Calculated properties

Task: estimate the PBE result for In₂BAsSb₂ (space group P3m1).
Answer: density 5.533 g/cm³, mean distance to the nearest neighbour 2.484 Å, lattice constant a 4.254 Å, lattice constant c 10.70 Å and mean distance from the B site to its 4 nearest neighbours 2.433 Å

Q: What does rev-vdW-DF2 give for TaMoSe2Te2 (space group P-6m2) (-2.4% uniaxial strain along [1-100])?
A: The lattice constant a is 3.428 Å, the lattice constant c is 13.54 Å, the density is 8.195 g/cm³, the mean distance to the nearest neighbour is 2.653 Å, the shortest distance from Mo to its first shell of neighbours is 2.712 Å and the longest distance from Mo to its first shell of neighbours is 2.728 Å.

Q: What does PBE give for Pt4Si3Ge (space group Pm) (-3% biaxial strain in the (001) plane)?
A: The volume is 15.3 Å³/atom.

Task: estimate the PBEsol result for an isolated sheet of ordered WS₁.₅Se₀.₅ (uniaxial strain of +1.5% parallel to the shortest primitive vector, no Poisson relaxation) (remark: doubtful).
Answer: ionization energy 5.39 eV

Q: What does PBEsol give for Tl2BiSbTe4 (space group C2/m)?
A: The lattice constant a is 15.57 Å, the lattice constant b is 4.459 Å, the lattice constant c is 7.725 Å, the density is 7.850 g/cm³, the mean distance to the nearest neighbour is 3.142 Å and the β of the conventional cell is 99.52 °.

Q: What does rVV10 give for Cu2Te (space group C2/c)?
A: The computed smallest direct gap is 0.213 eV.

Q: What does PET-OMat-S (machine-learned potential) give for CuGaO2 (space group Cmc21) (at 5 GPa)?
A: The volume is 11.5 Å³/atom.
Measurements on CuGaO2 (R-3m) at ambient pressure find a volume of 11.32 Å³/atom (diffraction).

Task: estimate the optB86b-vdW result for an isolated sheet of SnGeBi₄Te₈ (uniaxial ΔL/L_0 = +1% along the in-plane direction orthogonal to a shortest lattice vector) (remark: doubtful: the k-points may have missed a band edge, or a crossing of bands).
Answer: computed band gap 0.21 eV

Q: What does HSE06@PBE give for LiBGeO4 (space group I-4) (+1.2% biaxial strain in the (001) plane)?
A: The computed smallest direct gap is 6.835 eV.

Q: What does r²SCAN give for CoPO₄ (space group P3₁21)?
A: The net magnetic moment is 0.67 μB/atom.

Task: estimate the HSE06@PBE result for ordered Cd₀.₅Zn₀.₅Te (space group R3m).
Answer: computed band gap 1.54 eV

Task: estimate the PBE result for VN (space group Fm3̄m) (with the lattice vectors of NbN).
Answer: density of states within about 0.2 eV of the Fermi level 1.289 states/eV per atom and largest spin moment on one atom 1.106 μB

Task: estimate the PBEsol result for GaLuO₃ (space group P6₃/mmc) ((0001)-plane biaxial strain: +1%, cell clamped out of plane) (remark: without LO-TO splitting).
Answer: highest zone-center phonon frequency 688 cm-1

Q: What does optB88-vdW give for WNbS₃Se (space group C2/m) (+1.5% (100) biaxial strain) (remark: doubtful)?
A: The density of states within about 0.4 eV of the Fermi level is 0.461 states/eV per atom.

Q: What does rev-vdW-DF2 give for InB₂N₃ (space group P3m1)?
A: The density of states within about 0.4 eV of the Fermi level is 0.202 states/eV per atom.

Task: estimate the RPBE result for zinc blende CuCl (-1% [001] uniaxial strain) (remark: without LO-TO splitting).
Answer: highest zone-center phonon frequency 106 cm-1
When unstrained CuCl (F-43m) is measured, the highest zone-centre phonon is 166 cm⁻¹ (4.2 K, inelastic neutron scattering).

Q: What does AM05 give for BaS₂ (space group C2/c) ([100], [010] shear strain component = +6.75%)?
A: The lowest optical phonon at the zone centre (negative if imaginary) is 66.21 cm⁻¹.

Task: estimate the PBE result for GaBBi2 (space group P3m1) (-0.8% biaxial strain in the (0001) plane) (remark: doubtful).
Answer: energy relative to the unstrained cell 1.068 meV/atom

Q: What does AM05 give for BiAlO2Te (space group I4mm)?
A: The computed band gap is 0.00 eV.

Q: What does LAK give for cubic LaAlO3 (space group Pm-3m) (+1% biaxial strain in the (001) plane, other dimensions held)?
A: The energy relative to the unstrained cell is 2.585 meV/atom and the mean in-plane stress, positive in tension is 4.618 GPa.

Q: What does r²SCAN give for ordered Mg₀.₅Cd₀.₅S (space group R3̄m) (4 GPa)?
A: The lattice constant a is 3.716 Å, the lattice constant c is 18.23 Å, the density is 4.589 g/cm³, the mean distance to the nearest neighbour is 2.605 Å, the shortest distance from Cd to its first shell of neighbours is 2.680 Å and the longest distance from Cd to its first shell of neighbours is 2.680 Å.

Q: What does LDA give for HfSiC₂ (space group P6̄m2)?
A: The volume is 12.6 Å³/atom.

Q: What does PBE give for AlRu₈W₃ (space group R3m)?
A: The density of states within about 0.4 eV of the Fermi level is 1.163 states/eV per atom.

Q: What does PBEsol give for Ba3O2S (space group I4/mmm)?
A: The lowest optical phonon at the zone centre (negative if imaginary) is -109.2 cm⁻¹.

Q: What does GW (G₀W₀@PBEsol) give for zinc blende Si₀.₅Ge₀.₅ (1 GPa)?
A: The computed smallest direct gap is 2.962 eV.

Task: estimate the PBE result for ordered CdS₀.₅Se₀.₅ (space group Cm) (+1% (100) biaxial strain).
Answer: hole mass (harmonic mean over directions) 0.236 m_e, energy relative to the unstrained cell 0.970 meV/atom and mean in-plane stress, positive in tension 0.630 GPa

Q: What does GFN1-xTB (tight binding) give for SnSi₂ (space group I4/mmm) (-0.75% (110) biaxial strain)?
A: The volume is 16.6 Å³/atom.

Task: estimate the PBEsol result for RuO₂ (space group P4₂/mnm) (uniaxially strained by +1% along [001], zero transverse strain).
Answer: density of states within about 0.2 eV of the Fermi level 0.557 states/eV per atom, energy relative to the unstrained cell 1.801 meV/atom and uniaxial stress, positive in tension 5.661 GPa

Q: What does HSE06 give for In₄YN₅ (space group I4/mmm) (with the lattice vectors of YSc₄N₅)?
A: The computed smallest direct gap is 1.802 eV.

Q: What does PBE give for HfTiC2 (space group Pmmn)?
A: The formation energy is -0.95 eV/atom.

Task: estimate the PBE+D3(BJ) result for gamma-InSe (space group R3m) (-1.6% uniaxial strain along [11-20]).
Answer: volume 29.1 Å³/atom

Q: What does PBE give for RbTlBi2O4 (space group C2) (-1% uniaxial strain along [100])?
A: The lattice constant a is 7.740 Å, the density is 6.798 g/cm³, the mean distance to the nearest neighbour is 2.273 Å, the shortest distance from O to its first shell of neighbours is 2.109 Å and the mean transverse strain is 0.486 %.